We ran PET-OMat-S (machine-learned potential) on Al3Co2Ir (Cmmm) (remark: without LO-TO splitting) and found that its highest zone-center phonon is 385 cm⁻¹.
When MoS2Se2Sn (Pm) is calculated with rev-vdW-DF2 (remark: without LO-TO splitting), the highest zone-center phonon is 373 cm⁻¹.
We ran HSE12 on CdSe (Fm-3m) ((001) in-plane biaxial strain of -1%) (remark: without LO-TO splitting) and found that its highest zone-center phonon is 100 cm⁻¹. Experimentally, unstrained CdSe (wurtzite, P63mc) has a zone-centre TO phonon of 21 meV, or 169 cm⁻¹ (300 K, E1).
We ran Stillinger-Weber (force field) on Cd4STe3 (Amm2) (remark: without LO-TO splitting) and found that its highest zone-center phonon is 337 cm⁻¹.
We ran r²SCAN on BaYCuSe3 (Cmcm) (-3% biaxial strain in the (001) plane) (remark: without LO-TO splitting) and found that its highest zone-center phonon is 215 cm⁻¹.
When PtSb2Sr (Cmmm) is calculated with r²SCAN (remark: without LO-TO splitting), the highest zone-center phonon is 184 cm⁻¹.
When Ca3O6W (C2/m) (+3% [100] uniaxial strain, lateral dimensions fixed) is calculated with r²SCAN (remark: without LO-TO splitting), the highest zone-center phonon is 807 cm⁻¹. Experimentally, unstrained Ca3O6W (P21/c) has a highest zone-centre phonon of 811 cm⁻¹ (powder, Raman).
We ran GGA-PBEsol on LaS4Sc3 (Pm-3m) ((001) in-plane biaxial strain of +0.75%) (remark: without LO-TO splitting) and found that its highest zone-center phonon is 389 cm⁻¹.
When AuCu I (uniaxially strained by -2% along [100]) is calculated with HSE (remark: without LO-TO splitting), the highest zone-center phonon is 186 cm⁻¹.
We ran GGA-PBEsol on CN2Nb3 (P-62m) (remark: without LO-TO splitting) and found that its highest zone-center phonon is 626 cm⁻¹.
When Au2Pd3Zr (Cmmm) ((001) in-plane biaxial strain of +1%) is calculated with GGA-PBEsol (remark: without LO-TO splitting), the highest zone-center phonon is 197 cm⁻¹.
We ran r²SCAN on AlN (R3m) (remark: without LO-TO splitting) and found that its highest zone-center phonon is 876 cm⁻¹. As measured, AlN (F-43m) has a highest zone-centre phonon of 646 cm⁻¹ (film, infrared spectroscopic ellipsometry).
When AuNb3 (Pm-3n) ((111) in-plane biaxial strain of -1.5%) is calculated with HISS (remark: without LO-TO splitting), the highest zone-center phonon is 248 cm⁻¹.
We ran PET-OMat-S (machine-learned potential) on Lu2Ni2GeSi (P-6m2) (remark: without LO-TO splitting) and found that its highest zone-center phonon is 320 cm⁻¹.
We ran r²SCAN on MoP2 (Cmc21) ((100) in-plane biaxial strain of +2%) (remark: without LO-TO splitting) and found that its highest zone-center phonon is 506 cm⁻¹.
When CdGe8Mg3 (R-3m) is calculated with r²SCAN (remark: without LO-TO splitting), the highest zone-center phonon is 270 cm⁻¹.